DFT results

With r2SCAN+rVV10, we obtain for wurtz-stannite CdGeLi2S4 a cell volume per atom of 21.0 A^3/atom. When it is measured, the volume is 21.10 Å³/atom (296 K, diffraction).
With r2SCAN+U, we obtain for Co2F12Na5 [R3] a cell volume per atom of 13.2 A^3/atom.
Calculations on Pb2WO5 [C2/m] with PBE yield a ρ of 7.48 g/cc, a formation energy with respect to competing phases of -19 meV per atom and an atomisation energy per atom of 5.48 eV/atom.
Calculations on Sb3Se6Y [R3m] with HSE06 yield a calculated VBM–CBM gap of 0.72 eV.